Computed values

YV₂SbO₆ [R3]; r2SCAN; maximum local spin moment: 2.540 μB
NbTa2O6 [P-3m1]; MACE-MPA-0 (machine-learned potential) (remark: doubtful: it relaxed to a cell whose proportions differ from the given one's by over 8%); elastic stiffness constant C44: 107.0 GPa
GeSc2SeTe3 [Imm2], -0.8% uniaxial strain along [010]; PBEsol; volume per atom: 26.5 Å3/atom
SrNiGe2O6 [C2/c]; PBE+U; net spin moment: 0.00 μB/atom
bronze-phase titanium dioxide; AM05; volume per atom: 11.9 Å3/atom [measured: TiO2 (P42/mnm): volume = 10.41 Å³/atom (diffraction)]
tungsten ditelluride, two-dimensional (2D) nanosheet, +1.5% biaxial strain in its plane; PBE (remark: doubtful); electron work function: 4.52 eV
SnGeTe2 [Imma]; PBE; enthalpy of formation: -0.16 eV atom⁻¹
rock-salt zirconium nitride, -1% biaxial strain in the (001) plane; PBEsol; volume per atom: 11.6 Å3/atom [measured: unstrained ZrN (Fm-3m): volume = 11.99 Å³/atom (diffraction)]
Pd₂MgNiO₄ [C2/m]; PBE; volume per atom: 11.3 Å3/atom
SrPbZr2O6 [Pmm2]; MACE-MPA-0 (machine-learned potential); Voigt–Reuss–Hill shear modulus: 50.76 GPa; VRH Young's modulus: 134.4 GPa; Poisson's ratio (Hill): 0.324; polycrystalline longitudinal sound velocity: 5.551 km s⁻¹; polycrystalline shear wave velocity: 2.834 km s⁻¹; Debye temperature from elastic wave velocities: 382.8 K
GaSbTe₂Se, two-dimensional (2D) nanosheet; r2SCAN+D3(BJ)-ATM; calculated band gap: 0.00 eV
K₂CuSbCl₆ [Fm3̄m]; r2SCAN; volume per atom: 26.7 Å3/atom
ZrPdS₄ [P2/m]; vdW-DF; volume per atom: 22.6 Å3/atom
fluorite-type CoSi2 [Fm-3m], at 6 GPa; rSCAN; density of states N(E) averaged over approximately E_F ± 0.2 eV: 0.314 states/eV per atom; ⟨v_F⟩: 7.969 10⁵ m/s
PbCdSe2 [Cm]; r2SCAN+rVV10; density: 7.271 g/cc; mean distance to the closest neighbouring atom: 2.723 Å; length of lattice vector a: 12.11 Å; cell length b: 4.145 Å; length of lattice vector c: 4.345 Å; interaxial angle β in the conventional cell: 90.56 deg
CrTaN2 [P4/mmm], spins ferromagnetic; PBE; volume per atom: 10.0 Å3/atom
In2SbAs [P3m1]; PBE; enthalpy of formation: -0.16 eV atom⁻¹
rutile chromium dioxide, started as rutile; PBE; density of states N(E) averaged over approximately E_F ± 0.2 eV: 0.240 states/eV per atom; near-E_F spin polarization: 100 %; maximum local spin moment: 2.029 μB
tin selenide [Fm3̄m], on the lattice of GeSe; HSE06; calculated band gap: 0.00 eV [measured: unstrained SnSe (orthorhombic GeS type, Pnma): band gap = 0.9 eV]
tetragonal lead titanate, -1.6% uniaxial strain along [110]; PBE; hole effective mass (harmonic mean over directions): 0.493 m₀
NaFeNb2O6 [P4/mmm], at 10 GPa; PBE; volume per atom: 11.9 Å3/atom
PtIr₃ [P2/m], on the lattice of PtNi3; LAK; density of states N(E) averaged over approximately E_F ± 0.2 eV: 0.951 states/eV per atom; ⟨v_F⟩: 6.032 10⁵ m/s
Ti₄VN₅ [Immm]; vdW-DF2; volume per atom: 10.0 Å3/atom
Ti₂WMoC₄ [C2/m], +2% biaxial strain in the (001) plane; PBE; volume per atom: 10.6 Å3/atom